compound, symmetry, system, lab value, theory, remark, result
cubic vanadium(II) oxide, -, -, -, vdW-DF-cx, -, calculated E_gap 0.62 eV
A15 Nb3Sn, Pm-3n, -, a = 5.289 Å, r2SCAN0, -, lattice constant a 5.278 Å
disodium trititanate, "P21/m, no. 11", -, "formation enthalpy = -3482 kJ/mol (298 K, Kubaschewski's thermochemical tables)", r2SCAN, -, formation enthalpy -3.04 eV/atom
dipotassium trimolybdate, "C2/c, no. 15", -, -, B3LYP, -, calculated Eg^dir 5.25 eV
α-iron tetraphosphide, -, on the r2SCAN structure, "band gap = 0.32 eV (monoclinic, 300 K, thermal gap, twice the resistivity activation energy, resistivity vs temperature)", "G0W0 and the Wannier-Mott model, for the lowest exciton, which may be dark or indirect", with the binding by the Wannier–Mott model, calculated optical band gap 1.26 eV
bromargyrite (silver monobromide), -, -, "C44 = 7.2 GPa (single crystal, 293 K, ultrasonic)", revTPSS, -, elastic stiffness constant C33 69.4 GPa; elastic stiffness constant C44 4.5 GPa; elastic stiffness constant C66 4.5 GPa
chalcopyrite CuInS2, I-42d, -, Debye temperature = 273 K (T -> 0 K), optB86b-vdW, -, "sound velocity, longitudinal 4.65 km s⁻¹; shear wave velocity 2.27 km s⁻¹; θD 270 K"
B20 iron monogermanide, -, -, saturation moment per atom = 0.5 μB (cubic B20), MS2, in its own antiferromagnetic order, net spin moment 0.00 μB/atom
CaTe2O5, "P21/c, no. 14", -, -, r2SCAN, -, atomization energy per atom 4.36 eV/atom
C15 NdIr2, -, -, volume = 18.33 Å³/atom (diffraction), SCAN, -, V/N 18.2 Å³/atom
sperrylite (platinum diarsenide), -, -, volume = 17.71 Å³/atom (diffraction), r2SCAN, -, V/N 18.1 Å³/atom
beta-uranic oxide, "P21, no. 4", -, UO3 (Pm-3m): volume = 17.82 Å³/atom (diffraction), revPBE, it relaxed far from the starting structure, V/N 17.7 Å³/atom
chromium germanium carbide MAX phase, -, -, "a = 2.954, c = 12.107 Å (295 K, powder XRD)", r2SCAN+D3, -, lattice constant a 2.997 Å; c 11.898 Å
spinel cadmium dichromium tetraoxide, "Fd-3m, no. 227", -, -, PBEsol, "of the electrons alone, at long wavelengths", refractive index n 2.54; optical birefringence 0.000
Ti4Ni2O, "Fd-3m, no. 227", -, -, PBE, -, bulk modulus B 171 GPa
A15 triniobium germanide, -, -, "longitudinal speed of sound = 5.78 km/s (300 K), transverse speed of sound = 2.9 km/s (300 K), Debye temperature = 302 K (calorimetric, low-temperature specific heat)", SCAN, -, "sound velocity, longitudinal 5.51 km s⁻¹; shear wave velocity 2.59 km s⁻¹; θD 339 K"
body-centered tetragonal niobium(IV) oxide, "I41/a, no. 88", -, "longitudinal speed of sound = 7.832 km/s (tetragonal, 296 K, Hill average from single-crystal constants, ultrasonic pulse), transverse speed of sound = 4.041 km/s (tetragonal, 296 K, Hill average from single-crystal constants, ultrasonic pulse), Debye temperature = 596 K (low-temperature phase (distorted rutile), from elastic constants)", PBE+D3, -, "sound velocity, longitudinal 7.52 km s⁻¹; shear wave velocity 3.75 km s⁻¹; θD 548 K"
sodium triborate, "P21/c, no. 14", -, -, r2SCAN, -, atomization energy per atom 6.28 eV/atom
1T-vanadium(IV) selenide, "P-3m1, no. 164", -, -, rev-vdW-DF2, without LO-TO splitting, ω_max(Γ) 336 cm^-1
Na2In2SiS6, "Cc, no. 9", on the r2SCAN structure, band gap = 3.27 eV (monoclinic), LC-ωPBE, -, calculated E_gap 8.55 eV
hexagonal indium mononitride, -, -, volume = 15.39 Å³/atom (diffraction), PBE, -, V/N 16.1 Å³/atom
filled skutterudite PrFe4P12, -, -, -, RPBE, 4f moments left out, net spin moment 0.00 μB/atom
CuNb3O8, P21/c, -, "a = 7.536 Å (powder X-ray diffraction, on the paper's own axes)", BLYP, -, lattice constant a 7.754 Å; unit cell dimension b 5.119 Å; c 15.705 Å; β 106.54 degrees
SrB6, Pm-3m, -, a = 4.19 Å (cubic hexaboride), r2SCAN-L, -, lattice constant a 4.185 Å
RbPSe6, "Pca21, no. 29", -, "a = 11.776, b = 6.858, c = 11.46 Å (293 K, diffraction, on the paper's own axes)", r2SCAN, -, lattice constant a 12.014 Å; unit cell dimension b 6.980 Å; c 11.670 Å
PdCrO2, R-3m, -, -, HSE06+D3, -, isotropic shear modulus 81.1 GPa; E (polycrystalline average) 215 GPa; isotropic Poisson ratio ν 0.325; elastic stiffness constant C11 282 GPa; elastic stiffness constant C12 108 GPa; elastic stiffness constant C13 144 GPa
rock salt titanium(IV) carbide, "Fm-3m, no. 225", -, formation enthalpy = -184.5 kJ/mol (298 K), MS2, -, formation enthalpy -0.91 eV/atom
europium diselenide, "I4/mcm, no. 140", -, -, PBE0, -, V/N 27.0 Å³/atom
gamma-copper monochloride, -, -, "highest zone-centre phonon = 173 cm⁻¹ (single crystal, 80 K, Raman)", PBE+D3, without LO-TO splitting, ω_max(Γ) 161 cm^-1
shandite Co3Sn2S2, -, -, "saturation moment per atom = 0.1286 μB (single crystal, 2 K, SQUID magnetometry)", r2SCAN, -, net spin moment 0.14 μB/atom
chalcopyrite cadmium germanium diarsenide, -, -, "longitudinal speed of sound = 3.78 km/s, Debye temperature = 241 K (calorimetric, specific heat)", PBEsol, -, "sound velocity, longitudinal 4.22 km s⁻¹; shear wave velocity 2.28 km s⁻¹; θD 257 K"
hexagonal dinickel phosphide, -, -, "formation enthalpy = -44 kcal/mol, or -0.636 eV/atom (298 K)", rVV10, -, formation enthalpy -0.37 eV/atom